Formula  Space group  Functional  Remark  Result  measured
Ag1 Rh1 S2  R-3m, rhombohedral  r2SCAN, harmonic  -  lowest Γ-point optical phonon frequency (r2SCAN, negative if imaginary) 66 cm-1; highest Γ-point phonon frequency without LO-TO splitting (r2SCAN) 399 cm-1; lowest cell-doubling phonon frequency (r2SCAN, negative if imaginary) -21 cm-1; phonon ω_min (r2SCAN, negative if imaginary, else 0) -21 cm-1; r²SCAN maximum phonon frequency ω_max 412 cm-1  -
Bi1 Nb1 O4  C2/c, monoclinic  r2SCAN, harmonic  -  lowest Γ-point optical phonon frequency (r2SCAN, negative if imaginary) 68 cm-1; highest Γ-point phonon frequency without LO-TO splitting (r2SCAN) 759 cm-1; lowest cell-doubling phonon frequency (r2SCAN, negative if imaginary) 40 cm-1; phonon ω_min (r2SCAN, negative if imaginary, else 0) 0 cm-1; r²SCAN maximum phonon frequency ω_max 791 cm-1; average phonon frequency ⟨ω⟩ calculated with r2SCAN 321 cm-1  Bi1 Nb1 O4 (Pnna): highest zone-centre phonon = 894 cm⁻¹ (powder, Raman scattering at room temperature)
CaNi5  P6/mmm  r2SCAN, harmonic  -  lowest Γ-point optical phonon frequency (r2SCAN, negative if imaginary) 124 cm-1; highest Γ-point phonon frequency without LO-TO splitting (r2SCAN) 295 cm-1; lowest cell-doubling phonon frequency (r2SCAN, negative if imaginary) 17 cm-1; phonon ω_min (r2SCAN, negative if imaginary, else 0) 0 cm-1; r²SCAN maximum phonon frequency ω_max 326 cm-1; average phonon frequency ⟨ω⟩ calculated with r2SCAN 184 cm-1  -
K2 Pd1 S1  Cmcm, orthorhombic  r2SCAN, harmonic  -  lowest Γ-point optical phonon frequency (r2SCAN, negative if imaginary) 75 cm-1; highest Γ-point phonon frequency without LO-TO splitting (r2SCAN) 283 cm-1; lowest cell-doubling phonon frequency (r2SCAN, negative if imaginary) 41 cm-1; phonon ω_min (r2SCAN, negative if imaginary, else 0) 0 cm-1; r²SCAN maximum phonon frequency ω_max 286 cm-1; average phonon frequency ⟨ω⟩ calculated with r2SCAN 133 cm-1  -
As1 Cs5 Mo4 O16  P-1, triclinic  r2SCAN, harmonic  -  lowest Γ-point optical phonon frequency (r2SCAN, negative if imaginary) 25 cm-1; highest Γ-point phonon frequency without LO-TO splitting (r2SCAN) 954 cm-1; lowest cell-doubling phonon frequency (r2SCAN, negative if imaginary) 18 cm-1; phonon ω_min (r2SCAN, negative if imaginary, else 0) 0 cm-1; r²SCAN maximum phonon frequency ω_max 959 cm-1; average phonon frequency ⟨ω⟩ calculated with r2SCAN 318 cm-1  -
double perovskite Ba2YNbO6  -  r2SCAN, harmonic  -  lowest Γ-point optical phonon frequency (r2SCAN, negative if imaginary) -79 cm-1; highest Γ-point phonon frequency without LO-TO splitting (r2SCAN) 808 cm-1; lowest cell-doubling phonon frequency (r2SCAN, negative if imaginary) -21 cm-1; phonon ω_min (r2SCAN, negative if imaginary, else 0) -79 cm-1; r²SCAN maximum phonon frequency ω_max 808 cm-1; r2SCAN octahedral tilt mode frequency (negative if imaginary) -79 cm-1  highest zone-centre phonon = 806 cm⁻¹ (powder, Raman)
Sr1 Zn12  Fm-3c, cubic  r2SCAN, harmonic  -  lowest Γ-point optical phonon frequency (r2SCAN, negative if imaginary) 74 cm-1; highest Γ-point phonon frequency without LO-TO splitting (r2SCAN) 238 cm-1; lowest cell-doubling phonon frequency (r2SCAN, negative if imaginary) 57 cm-1; phonon ω_min (r2SCAN, negative if imaginary, else 0) 0 cm-1; r²SCAN maximum phonon frequency ω_max 238 cm-1; average phonon frequency ⟨ω⟩ calculated with r2SCAN 139 cm-1  -
As1 O5 Ta1  Cmc21, orthorhombic  r2SCAN, harmonic  -  lowest Γ-point optical phonon frequency (r2SCAN, negative if imaginary) 79 cm-1; highest Γ-point phonon frequency without LO-TO splitting (r2SCAN) 1057 cm-1; lowest cell-doubling phonon frequency (r2SCAN, negative if imaginary) 45 cm-1; phonon ω_min (r2SCAN, negative if imaginary, else 0) 0 cm-1; r²SCAN maximum phonon frequency ω_max 1061 cm-1; average phonon frequency ⟨ω⟩ calculated with r2SCAN 407 cm-1  -
N1 Sb3 Th1  P4/nmm, tetragonal  r2SCAN+rVV10, harmonic  -  lowest Γ-point optical phonon frequency (r2SCAN, negative if imaginary) -33 cm-1; highest Γ-point phonon frequency without LO-TO splitting (r2SCAN) 463 cm-1; lowest cell-doubling phonon frequency (r2SCAN, negative if imaginary) -29 cm-1; phonon ω_min (r2SCAN, negative if imaginary, else 0) -33 cm-1; r²SCAN maximum phonon frequency ω_max 589 cm-1  -
Cs1 Nb1 Te3  P63/mmc, hexagonal  r2SCAN+rVV10, harmonic  -  lowest Γ-point optical phonon frequency (r2SCAN, negative if imaginary) -104 cm-1; highest Γ-point phonon frequency without LO-TO splitting (r2SCAN) 224 cm-1; lowest cell-doubling phonon frequency (r2SCAN, negative if imaginary) -101 cm-1; phonon ω_min (r2SCAN, negative if imaginary, else 0) -104 cm-1; r²SCAN maximum phonon frequency ω_max 224 cm-1  -
Ag2S  Cmcm  r2SCAN, harmonic  relaxed again to a c axis 8% shorter than its try's  lowest Γ-point optical phonon frequency (r2SCAN, negative if imaginary) 33 cm-1; highest Γ-point phonon frequency without LO-TO splitting (r2SCAN) 287 cm-1; lowest cell-doubling phonon frequency (r2SCAN, negative if imaginary) 21 cm-1; phonon ω_min (r2SCAN, negative if imaginary, else 0) 0 cm-1; r²SCAN maximum phonon frequency ω_max 310 cm-1; average phonon frequency ⟨ω⟩ calculated with r2SCAN 124 cm-1  -
As2 Be2 Mn1  P-3m1, trigonal  r2SCAN, harmonic  -  lowest Γ-point optical phonon frequency (r2SCAN, negative if imaginary) 101 cm-1; highest Γ-point phonon frequency without LO-TO splitting (r2SCAN) 450 cm-1; lowest cell-doubling phonon frequency (r2SCAN, negative if imaginary) 51 cm-1; phonon ω_min (r2SCAN, negative if imaginary, else 0) 0 cm-1; r²SCAN maximum phonon frequency ω_max 511 cm-1; average phonon frequency ⟨ω⟩ calculated with r2SCAN 249 cm-1  -